Calculated properties

Within optB88-vdW, ordered Ga<sub>0.75</sub>Al<sub>0.25</sub>Sb (#115) is found to have a cell volume per atom of 30.0 Å³/atom.

Within HSEsol, Ti3MoCuNi (I4/mmm) is found to have a cell volume per atom of 14.1 Å³/atom.

SiZn<sub>3</sub>Zr<sub>2</sub> (#25) was studied in SevenNet-0 (machine-learned potential), where its VRH shear modulus G equals 32.93 GPa, its VRH Young's modulus equals 89.75 GPa, its Poisson's ratio (Voigt–Reuss–Hill average) equals 0.363, its v<sub>L</sub> (polycrystal) equals 4.848 km/s, its polycrystalline transverse sound velocity equals 2.249 km/s and its Debye temperature (elastic) equals 291.6 K.

Within r²SCAN-L, CaPdRuSi2 (I-4m2) is found to have a ΔH<sub>f</sub> of -0.73 eV atom⁻¹.

Within TASK, BaAuSn (P63/mmc) is found to have an electronic density of states near the Fermi level (within about 0.2 eV) of 0.913 states/eV per atom.

Within r2SCAN meta-GGA, Zr3Pd4Bi4 (I-42m) is found to have a hole effective mass m<sub>h</sub>* harmonically averaged over directions of 0.561 m_e and a highest zone-center phonon frequency of the computed cell of 194.5 cm⁻¹.

Within r2SCAN meta-GGA, Sc2InGaN4 (P2/m) is found to have a Debye temperature (elastic) of 626.6 K.

Within r2SCAN meta-GGA, Ru<sub>3</sub>W (#65) (lattice parameters set to WMo<sub>3</sub> values) is found to have a lowest ω<sub>opt</sub>(Γ) (< 0 if imaginary) of -198.9 cm⁻¹.

As<sub>2</sub>In<sub>3</sub>P (#25) was studied in GFN1-xTB (tight binding), where its cell volume per atom equals 27.5 Å³/atom.

Within r²SCAN+D3(BJ), HNbTe<sub>2</sub> (#160) is found to have a cell volume per atom of 20.3 Å³/atom.

CGeTiZr (#187) was studied in r2SCAN meta-GGA, where its ab-plane electron-phonon resistivity at room temperature equals 25.54 μΩ·cm, its ρ<sub>c</sub> (phonon-limited, 300 K) equals 60.33 μΩ·cm, its electron-phonon coupling constant λ equals 0.412 and its electron mean free path (EMFP) at room temperature equals 5.728 nm.

Within DFT (PBEsol), Hf5BN4 (I4/m) (at 3 GPa) (remark: without LO-TO splitting) is found to have a highest Γ-point phonon frequency of 690 cm⁻¹.

Within r2SCAN meta-GGA, NaScSe<sub>2</sub> (#160) (lattice parameters set to ScAgSe<sub>2</sub> values) (remark: without LO-TO splitting) is found to have a highest Γ-point phonon frequency of 318 cm⁻¹.

Cl<sub>6</sub>MgTlY (#149) was studied in vdW-DF2 (remark: without LO-TO splitting), where its highest Γ-point phonon frequency equals 267 cm⁻¹.

Al<sub>2</sub>F<sub>8</sub>Ta (#12) was studied in HSE06 hybrid DFT (remark: doubtful: a missing or small moment may come from starting with too little spin, or none), where its electronic density of states near the Fermi level (within about 0.4 eV) equals 0.233 states/eV per atom.

O<sub>3</sub>SbY (#160) (pressure: 1.5 GPa) was studied in SG4 (remark: without LO-TO splitting), where its highest Γ-point phonon frequency equals 672 cm⁻¹.

Within r2SCAN meta-GGA, Ba<sub>2</sub>CoGa (#160) (+0.5% strain applied along the [11-20] axis) is found to have an electronic density of states near the Fermi level (within about 0.2 eV) of 1.192 states/eV per atom, a strain energy of 0.021 meV atom⁻¹ and an applied uniaxial stress (σ > 0 for tension) of 0.057 GPa.

La<sub>3</sub>P<sub>2</sub>Se (#71) was studied in MACE-MPA-0 (machine-learned potential), where its bulk modulus K equals 72 GPa.

Within HSE06+D3(BJ), Ca<sub>3</sub>S<sub>4</sub>Sb<sub>2</sub>Te<sub>2</sub> (#166) is found to have a cell volume per atom of 24.8 Å³/atom.

Within DFT-LDA, Mg8Cu2AlZn (P422) (+1% uniaxial strain along [001], other dimensions held) is found to have a calculated bandgap of 0.00 eV.

Cl<sub>2</sub>Cs<sub>2</sub>F<sub>4</sub>Ti (#12) (pressure: 3 GPa) was studied in DFT (PBEsol), where its cell volume per atom equals 20.0 Å³/atom.

La<sub>2</sub>MgO<sub>2</sub> (#139) was studied in mBEEF, where its cell volume per atom equals 24.1 Å³/atom.

Experimentally, unstrained CoAs2 (P21/c) has a thermal conductivity of 11.7 W/(m K) (polycrystal, 300 K, total thermal conductivity). Within DFT (PBEsol), CoAs2 (P21/c) (+1% uniaxial strain along [010]) is found to have a lowest ω<sub>opt</sub>(Γ) (< 0 if imaginary) of 100.9 cm⁻¹, an average lattice thermal conductivity at room temperature of 25.28 W m-1 K-1 and a κ<sub>l</sub>,avg (300 K, no isotope scattering) of 25.28 W m-1 K-1.

AuCu<sub>4</sub>Sc (#216) (lattice parameters set to ScNi<sub>4</sub>Au values) was studied in DFT-LDA, where its electronic density of states near the Fermi level (within about 0.2 eV) equals 0.528 states/eV per atom.